DFT results

trigonal Ce2N2Se [P-3m1, trigonal], (11-20) surface, 7.8 Å film by DFT (r2SCAN) → specific surface energy 1.0 J m-2
tetragonal RbCsH2Br4 [I422, tetragonal] by vdW-DF-cx → elastic modulus C44 3.20 GPa, maximum zone-centre vibrational frequency of the computational cell 1075 1/cm, VRH Poisson's ratio 0.330, polycrystalline longitudinal elastic wave velocity vl 2.319 km s⁻¹, speed of sound (shear waves, polycrystal) 1.167 km s⁻¹, Debye temperature derived from elastic moduli 122.9 K
Sr2InGa3O8 [R-3m] by r2SCANh → calculated bandgap energy 3.4 eV
tetragonal Pu3Si2 [P4/mbm, tetragonal], aluminum incorporated on the silicon sublattice (Al(Si)), 1 in 12 by DFT-PBEsol → ΔE_sub 1.2 eV
monoclinic AlCuSTe [Cc, monoclinic], (010) surface, 15.9 Å film by HSE03 → calculated bandgap energy 1.9 eV
tetragonal PbSr3Te4 [P4/mmm, tetragonal], (110) surface, 9.8 Å film by hybrid DFT (HSE06) → calculated bandgap energy 1.9 eV
tetragonal PuOF [P4/nmm, tetragonal] by DFT (r2SCAN) (remark: doubtful) → DOS within ~0.4 eV of EF 1.032 states/eV per atom, spin polarization near the Fermi level 100 %
KBrF4 [I4/mcm] by SCAN0 → calculated largest gap near EF 6.279 eV, calculated gap between the highest occupied and lowest unoccupied levels 6.279 eV
wolframite-type MgMoO4 [P2/c], Ge substituting for O (next to 1 Mg and 2 Mo), 1 in 16 by hybrid DFT (HSE06) → calculated largest gap near EF 1.697 eV, net spin magnetic moment per cell 0.000 μB; vs experiment: MgMoO4 (C2/m): optical gap 4.97 eV (the energy at which the edge's Urbach tails converge, from 100 to 500 K, by optical absorption, on a single crystal)
alpha-Ta2C, zinc incorporated on the tantalum sublattice (Zn(Ta)), 1 in 18 by PET-OMAD-S (machine-learned potential) → ΔE_sub 2.8 eV
cubic AlAg [Fd-3m, cubic], (001) surface, 10.0 Å film by PET-OMat-S (machine-learned potential) → specific surface energy 0.9 J m-2
RuPtNi2 [I-4m2], (100) surface, 7.3 Å film by DFT (r2SCAN) → specific surface energy 2.6 J m-2
hexagonal InCa3N3 [P6_3/m, hexagonal], (0001) surface, 10.0 Å film by DFT (r2SCAN) → specific surface energy 0.6 J m-2
Ba2Zn3Ga4Sn [P-4m2], neutral Ba interstitial, 30-atom cell by optB88-vdW → DOS within ~0.4 eV of EF 0.305 states/eV per atom
rhombohedral Y4C2Te [R-3m, rhombohedral], (11-20) surface, 3.7 Å film by DFT (r2SCAN) → average nearest-neighbor distance 2.395 Å, vertical distance between the film's topmost and bottommost nuclei 2.964 Å, shortest interatomic distance d_min 2.259 Å
tetragonal Nb2ZrN [P4/nmm, tetragonal], (100) surface, 9.8 Å film by WC (remark: doubtful: it includes the strain energy of another functional's geometry) → specific surface energy 2.5 J m-2
Ti4Ta2C5 [C2/m] by DFT (r2SCAN) → calculated bandgap energy 0.0 eV
orthorhombic SnAg3 [Imm2, orthorhombic], (100) surface, 4.7 Å film by DFT (r2SCAN) → calculated bandgap energy 0.0 eV; vs experiment: bulk SnAg3 (Pmmn): band gap 0 eV (a metal, no gap)
1T-NbS2 [P-3m1, trigonal], zinc incorporated on the niobium sublattice (Zn(Nb)), 25% Zn by DFT (LDA) → DOS within ~0.4 eV of EF 0.349 states/eV per atom
Cs3IrO4 [I4/mmm], Pt substituting for Ir, 1 in 4 by hybrid DFT (HSE06) → calculated largest gap near EF 1.763 eV, calculated gap between the highest occupied and lowest unoccupied levels 1.763 eV, net spin magnetic moment per cell 9 μB, maximum spin magnetic moment on a single atom 1.023 μB
In7P3As3Sb [Imm2], Te substituting for P (site 2 of 3), 1 in 6 by hybrid DFT (HSE06) (remark: doubtful: it includes the strain energy of another functional's geometry) → ΔE_sub 0.7 eV
YZnSbO [P4/nmm] by MACE-MPA-0 (machine-learned potential) → lowest Γ-point phonon frequency excluding acoustic modes (imaginary reported as negative) 41.50 1/cm
orthorhombic InHf2B2 [Cmmm, orthorhombic], (110) surface, 9.1 Å film by DFT-PBEsol → work function 3.7 eV
InAg5Au6, film, in (001) orientation,, about 12 Å thick ({110} on the underlying tetragonal axes), with Hg for the outermost Au by DFT-PBEsol (remark: doubtful) → work function 4.4 eV
tetragonal ZnAuSrSi2 [I-4m2, tetragonal], neutral gold vacancy defect (v(Au)), 25-atom cell by r2SCAN+SOC → DOS within ~0.4 eV of EF 0.245 states/eV per atom
rhombohedral BiLi6KO6 [R-3m, rhombohedral], silicon incorporated on the bismuth sublattice (Si(Bi)), 1 in 4 by AM05 (remark: doubtful: it includes the strain energy of another functional's geometry) → ΔE_sub -2.8 eV
Si3CGe2 [C2221], neutral Ge vacancy (site 2 of 2), 24-atom cell, from the pure elements by DFT (r2SCAN) → E_form 2.4 eV
orthorhombic Al2Mn3B2 [Cmmm, orthorhombic] by DFT (r2SCAN) (remark: doubtful) → mean atomic volume 11 Å^3/atom
MgTa2S4 [Imm2] by AM05 → calculated gap between the highest occupied and lowest unoccupied levels 0.124 eV
Pb3SnSe2Te2 [Cm] by DFT-PBEsol → arithmetic mean of the Voigt and Reuss shear moduli 27.26 GPa, Young's modulus E in the Hill approximation 68.64 GPa, VRH Poisson's ratio 0.259, polycrystalline longitudinal elastic wave velocity vl 3.255 km s⁻¹, speed of sound (shear waves, polycrystal) 1.856 km s⁻¹
InAlSb2 [P3m1] by DFT (r2SCAN) → bulk modulus 49 GPa
1T-CrTe2 by rev-vdW-DF2 → magnetic moment 0.8 μB/atom; vs experiment: saturation moment per atom 0.5667 μB